Formula; Symmetry; Case; lab value; Theory; Result
CuK2Sb; Cmcm; biaxial ε∥ = +2%, (001) plane; -; DFT-PBEsol; computed VBM–CBM gap 1.1 eV
aluminium niobate; Pmma; -; -; MACE-MPA-0 (machine-learned potential); frequency of the lowest Γ-point optical mode (negative values denote imaginary frequencies) 86.07 cm⁻¹
Al3PAsSb; Imm2; -; -; PET-MAD-S 1.6+D3(BJ) (machine-learned potential); frequency of the lowest Γ-point optical mode (negative values denote imaginary frequencies) 75.23 cm⁻¹
cubic cesium lead trifluoride; Pm-3m; uniaxially strained by +1.5% along [001]; -; hybrid DFT (HSE06); computed VBM–CBM gap 3.7 eV
PdCo3Si4; R3; uniaxially strained by +1.5% along [0001]; -; DFT-PBE; "unit-cell parameter a 6.360 Å; cell length c 8.076 Å; volumetric mass density 6.966 g/cm^3; mean nearest-neighbour distance 2.348 Å; shortest Co–neighbor distance in the first coordination shell 2.334 Å; largest Co–ligand distance in the first coordination shell 2.857 Å"
PtHfS4; P2/m; -3.6% biaxial (100) strain at constant perpendicular cell length; -; DFT-PBE; computed VBM–CBM gap 0.5 eV
tungsten telluride; -; isolated sheet; -; DFT (LDA); work function Φ 4.5 eV
potassium tetrafluoroiodate; I4/mcm; -; -; DFT (r2SCAN); "volumetric mass density 3.560 g/cm^3; unit-cell parameter a 6.308 Å"
Nb3Hf3C5; Cm; -; -; DFT-PBE; computed VBM–CBM gap 0.0 eV
HfZr2CN2; I4/mmm; constrained to the Ti2HfCN2 lattice; -; DFT-PBE; electronic DOS g(EF) 0.245 states/eV per atom
ordered SrZr0.5Hf0.5O3; P4/mbm; -; -; DFT-PBE; effective mass of electrons 0.68 m0
SnCdO2; P4mm; -; -; PBEsol+D3(BJ); computed VBM–CBM gap 0.5 eV
aluminium vanadate; I-4m2; -; -; revTPSS; computed lowest direct bandgap 0.796 eV
gamma-gallium(II) selenide; -; -; band gap 2.1 eV (Photoluminescence); PBE+D3(BJ); computed VBM–CBM gap 0.8 eV
WNb3C2; Cm; uniaxially strained by -0.5% along [001]; -; SCAN; computed VBM–CBM gap 0.0 eV
ordered AlP0.5As0.5; P3m1; biaxial ε∥ = +2.4%, (0001) plane; -; GW (G0W0 from LDA); computed lowest direct bandgap 1.949 eV